Calculated properties

HSE12 gives a (100) slab of CsNa2CuS2 (space group I4/mmm, tetragonal) (7.4 Å film) (remark: doubtful: the cells may differ in a second way, such as a distortion that only some of them made, so their differences needn't come from the stated change) a theoretical electronic band gap of 2.72 eV.

r²SCAN gives AgAlSe2 (space group Fdd2) a volume per atom of 24.6 Å^3/atom. Experiment gives AgAlSe2 (I-42d) a volume of 23.83 Å³/atom (diffraction).

r²SCAN predicts that a neutral Si vacancy in LaAl2Si2 (space group P-3m1) (45-atom cell) has an average DOS within approximately ±0.4 eV of the Fermi level of 0.370 states/eV per atom.

optB88-vdW gives TaSe3 (space group P21/m) an average DOS within approximately ±0.4 eV of the Fermi level of 0.194 states/eV per atom.